DFT results

formula	symmetry	case	expt.	theory	total (electronic + ionic) dielectric constant
Si₂N₂O	Cmc2₁	+3% biaxial strain in (100), no Poisson relaxation	Si2N2O (Cmc21): static permittivity = 6.1 (ceramic, sintered with lithium oxide additive)	DFT (PBEsol)	6.4
wurtzite AlN	P63mc	+0.75% biaxial strain in the (0001) plane	unstrained AlN (2H, P63mc): static permittivity = 8.5	r2SCAN+D3(BJ)	8.2
rutile GeO₂	P4₂/mnm	uniaxially strained by -2.4% along [001]	unstrained GeO2 (P42/mnm): static permittivity = 14.5 (single crystal, in the basal plane, infrared reflectance)	DFT (PBEsol)	14.2
YInO₃	R32	-	YInO3 (hexagonal, P63cm): static permittivity = 10 (298 K, impedance analysis)	DFT (PBEsol)	14.6